r2SCAN+rVV10 run on C25H32F6NO2PRu (P1, #1) finished: number of electrons in occupied 2p states per F atom = 5.6, normalized first moment of the occupied F 2p projected density of states about the VBM = -4.89 eV
DFT-r2SCAN run on SnAu3Mg5 (P63/mcm, #193) finished: density of states at the Fermi level with spin-orbit coupling = 0.28 per eV per atom
DFT-r2SCAN run on tetragonal scheelite VBiO4 finished: magnitude of e²qQ/h at the V site = 5.32 MHz, V NQR frequency ν_NQR (highest line) = 1.14 MHz, EFG tensor eigenvalue Vzz for O = -4.00 ×10²¹ V/m², O quadrupolar asymmetry parameter ηQ = 0.45, magnitude of e²qQ/h at the O site = 2.48 MHz, O NQR frequency ν_NQR (highest line) = 0.716 MHz; vs expt.: VBiO4 (C2/c): quadrupole coupling 4.97 MHz (for V, for ⁵¹V, by solid-state nuclear magnetic resonance, on a polycrystal)
DFT-r2SCAN run on Al3Ru (Cmcm, #63) finished: ε″ (interband, 0.5 eV) = 8.8, ε″ (interband, 0.75 eV) = 12, ε″ (interband, 1 eV) = 17, ε″ (interband, 1.25 eV) = 25, ε″ (interband, 1.5 eV) = 24, ε″ (interband, 2 eV) = 13
DFT-r2SCAN run on PtRhNiCo (I-4m2, #119) finished: d ln μ/d ln V of the magnetic moment μ = 0.48, modulus of hydrostatic compression = 229 GPa
DFT-r2SCAN run on ordered Rb0.5K0.5O3 (C2/m, #12) finished: magnetic moment per atom = 0.0 Bohr magnetons per atom
DFT-r2SCAN run on AlTi8C4 (I4/m, #87) finished: unscreened plasma energy of the conduction electrons = 2.70 eV, smallest principal Drude plasma energy ħω_p = 2.04 eV, lowest-energy plasmon = 15.88 eV, opaque-surface solar absorptance α_sol = 50 %, visible light transmittance of a 10 nm film = 28 %, width of the hyperbolic frequency range = 0.00 eV
r2SCAN+rVV10 run on Bi2Y2Cs2S (I4/mmm, #139) finished: opaque-surface solar absorptance α_sol = 69 %, visible light transmittance of a 10 nm film = 49 %, width of the hyperbolic frequency range = 0.00 eV, average interband dielectric loss factor ε″ over the 800–2500 nm band = 3.2
r2SCAN+rVV10 run on PrAsTe (Pnma) finished: EFG tensor eigenvalue Vzz for As = -28.4 ×10²¹ V/m², As quadrupolar asymmetry parameter ηQ = 0.39, magnitude of e²qQ/h at the As site = 213 MHz, As NQR frequency ν_NQR (highest line) = 109 MHz, EFG tensor eigenvalue Vzz for Te = 5.49 ×10²¹ V/m², Te quadrupolar asymmetry parameter ηQ = 0.18
r2SCAN + SOC run on MnBaPF (P4/nmm, #129) finished: magnetocrystalline anisotropy K = 0.28 MJ/m³, magnetic anisotropy energy (MAE) = 0.15 meV per magnetic atom
DFT-r2SCAN run on In3Ba8 (Pm-3m, #221) finished: ratio of absorption cross-section to particle volume for a small sphere suspended in water at wavelengths of 400 to 700 nm = 30 μm²/μm³, ratio of absorption cross-section to particle volume for a small sphere suspended in water at wavelengths of 700 to 1350 nm = 7.6 μm²/μm³
DFT-r2SCAN run on YScAg2 (Fm-3m) (remark: metallic, and in good metals electrons carry most of the heat) finished: B/G ratio = 2.95, speed of sound (longitudinal) = 4.17 km/s, transverse sound velocity = 2.01 km/s, average elastic wave velocity vm = 2.26 km/s, Debye temperature (ΘD) = 241 K, κph,min = 0.58 W/(m K)
r2SCAN+U shifted to the HSE06 gap run on PaZrMoO6 (P-31c) finished: long-wavelength refractive index = 2.23, electronic part of the relative permittivity (εel) = 4.99, index of refraction at 589 nm = 2.32, long-wavelength Δn = 0.196, birefringence value (Δn) at λ = 589 nm = 0.214, Abbe's number = 18
DFT-HSE06 run on WRb2Br5Cl (Fmm2, #42) finished: calculated band gap = 1.2 eV
r2SCAN+U run on FeNiTeO6 (P42nm, #102) finished: me* (DOS) = 7.6 mₑ, CB effective density of states at 300 K = 5.3e+20 cm⁻³, separation between the lowest conduction band and the next one of the same spin = 0.00 eV, effective mass of holes = 1.9 mₑ, mdh* = 11 mₑ, valence band effective density of states Nv at 300 K = 8.9e+20 cm⁻³
r2SCAN+U run on MnKF3 (I4/mcm, #140) finished: magnetic moment per atom = 0.0 Bohr magnetons per atom